Cr$_4$MnCaSe$_8$ [F-43m], ε_[111] = -1%, uniaxial | HISS | total magnetic moment per atom: 1.2 Bohr magnetons per atom
NiRbSbF$_6$ [P3] | r2SCAN | total magnetic moment per atom: 0.2 Bohr magnetons per atom
vanadium trifluoride [Pm-3m] | PBEsol | total magnetic moment per atom: 0.5 Bohr magnetons per atom
CoFeVGe [F-43m], using the VFeCoSi cell parameters | PBEsol | total magnetic moment per atom: 0.5 Bohr magnetons per atom; vs observed: unstrained CoFeVGe (alloy, Im-3m): saturation moment per atom 0.4481 μB (100 K, magnetization isotherm to 3 T)
Ni$_7$Mn [Fm-3m], (001) biaxial strain, ε = -0.75% | r2SCAN | total magnetic moment per atom: 1.1 Bohr magnetons per atom
SrNi2F6 [P-31m] | r2SCAN | total magnetic moment per atom: 0.4 Bohr magnetons per atom
Fe$_2$La$_2$O$_3$S$_2$ [I4/mmm] | optB88-vdW | total magnetic moment per atom: 0.8 Bohr magnetons per atom
Ag$_3$Mn$_3$O$_4$ [R-3m] | r2SCAN (remark: not the ground state) | total magnetic moment per atom: 1.4 Bohr magnetons per atom
AlNiCo$_2$ [P4/mmm], ε_[110] = -3%, uniaxial | r2SCAN+rVV10 | total magnetic moment per atom: 0.8 Bohr magnetons per atom
Au$_5$Mn [P-62m], at 6 GPa | LDA (VWN) | total magnetic moment per atom: 0.7 Bohr magnetons per atom
Co3Al2Ge [Cmmm] | vdW-DF2 | total magnetic moment per atom: 0.2 Bohr magnetons per atom
Ca2Co3Ag [R-3m] | WC | total magnetic moment per atom: 0.6 Bohr magnetons per atom
VSeBr [P2$_1$/m], at 2 GPa | LDA | total magnetic moment per atom: 0.6 Bohr magnetons per atom
WTiS$_2$Te$_2$ [P-6m2] | r2SCAN+rVV10 | total magnetic moment per atom: 0.0 Bohr magnetons per atom
VMgI$_4$ [R-3m], ε_[11-20] = +2.4%, uniaxial | r2SCAN+D3(BJ) | total magnetic moment per atom: 0.5 Bohr magnetons per atom
RuAg$_2$Br$_6$ [Fm-3m], using the K$_2$RuBr$_6$ cell parameters | OFR2 | total magnetic moment per atom: 0.2 Bohr magnetons per atom
EuOH [R-3m], (0001) biaxial strain, ε = -3% | r2SCANh | total magnetic moment per atom: 2.0 Bohr magnetons per atom
monoclinic ordered MnCd0.5Hg0.5S1.5Se0.5 [Pm, no. 6], constrained to the Zn2CdHgS3Se lattice | SCAN0 | total magnetic moment per atom: 1.2 Bohr magnetons per atom
Ni$_2$Mo [Fd-3m], using the NbNi$_2$ cell parameters | HSE06 | total magnetic moment per atom: 0.8 Bohr magnetons per atom
FrRuF6 [R-3] | PBEsol | total magnetic moment per atom: 0.4 Bohr magnetons per atom
NiAuO$_2$ [P6$_3$/mmc], using the AuRhO$_2$ cell parameters | PBEsol+SOC | total magnetic moment per atom: 0.2 Bohr magnetons per atom
Ga$_2$Fe$_2$Ge [P-3m1] | LDA (remark: not the ground state) | total magnetic moment per atom: 0.6 Bohr magnetons per atom
Ni$_3$Pt$_5$Ir [P31m] | r2SCAN | total magnetic moment per atom: 0.6 Bohr magnetons per atom
Tl$_2$MoNaF$_6$ [Fm-3m] | optB86b-vdW | total magnetic moment per atom: 0.3 Bohr magnetons per atom